In experiments on VS2 (P-3m1), the highest zone-centre phonon is 390 cm⁻¹ (powder, 5 K, far-infrared absorption in a CsI pellet). Within HSE06+D3, VS2 in P63/mmc is found to have a frequency of the strongest Raman line in HSE06 of 383 cm⁻¹, a scattering efficiency of the strongest Raman line above 50 cm⁻¹ in HSE06 of 20396.0 10⁻⁹ per cm and steradian, a scattering efficiency of all the Raman lines above 50 cm⁻¹, longitudinal ones aside, in HSE06 of 24714.6 10⁻⁹ per cm and steradian, a share of the strongest Raman line in the spectrum's area, in HSE06 of 83 % and a highest vibration at Γ, without the longitudinal shift, in HSE06 of 489 cm⁻¹. Within HSE06, Cs2Al2GeTeO9 in P21/m is found to have a computed least direct gap of 4.99 eV, a density of 4.75 g/cm³ and an energy above competing phases of 3 meV/atom. Within strained cells' stresses (r²SCAN+rVV10), NaYSnTe₃ in No. 12 (temperature: 600, bands: hse06, carriers: holes, doping: 19) is found to have a longitudinal modulus, as AMSET was given it of 71 GPa. RbInIBr in No. 62 was studied in HSE06+D3, where its formation energy equals -1.18 eV per atom. In experiments on LaCrO3 (R-3c), the volume is 11.79 Å³/atom (diffraction). Within r²SCAN+U, rhombohedral LaCrO₃ is found to have a volume of 11.8 Å³ per atom. Within HSE06, MnAl4P4Se in R3m is found to have a formation energy of -0.77 eV per atom. Cd4Te3S in P3m1 was studied in HSE06, where its computed band gap equals 1.10 eV. Hf₄Zr₆Co₉AuSn₂Bi₈ in No. 81 (temperature: 900, carriers: electrons, doping: 19) was studied in r2SCAN, where its longitudinal modulus, as AMSET was given it equals 222 GPa. Sc₃BeB₅ in No. 189 (spin-orbit: if heavy) was studied in phonons alone in r²SCAN, at 300 K, where its phonon-limited resistivity at 300 K in r2SCAN, with any correction for spin-orbit coupling equals 13.86 μΩ cm and its mean free path of electrons at 300 K in r2SCAN, with any correction for spin-orbit coupling equals 10.5 nm. SrNi7Al6O18 in P-1 was studied in r²SCAN+U, where its computed least direct gap equals 0.91 eV. Within Boltzmann equation in PET-MAD, on a structure that the potential relaxed and DFT didn't, Cs₂Rb₂Mg₃Br₄Cl₆ in No. 64 (temperature: 300) is found to have a mean width of the phonons, as a share of their frequency, at 300 K by the Boltzmann equation in a learned potential of 8.08 %. Within r2SCAN, Ca₂InTeO₆ in No. 14 is found to have a computed band gap of 0.00 eV. When SiO2 (hexagonal) is measured, the density is 2650 kg/m³ (298 K). When SiO2 (phase not stated) is measured, the cohesive energy is 6.43 eV per atom (heats of formation). Within r2SCAN, SiO₂ in No. 217 is found to have a density of 1.77 g/cm³, an energy above competing phases of 16 meV/atom and a cohesive energy of 6.46 eV/atom. NiWSe₂Cl₂ in No. 156 was studied in r²SCAN+rVV10 (remark: the magnetic order is undecided), where its largest atomic moment equals 1.57 μB, its magnetisation equals 0.19 T and its lead of parallel spins over the best other order equals 0.0 meV per magnetic atom. Within r²SCAN+rVV10, a CdIn₂SnP₄(102) slab in No. 82 is found to have a surface energy of 0.84 J/m². Within r2SCAN, rock-salt LuTe in Fm-3m is found to have a formation energy of -1.23 eV per atom.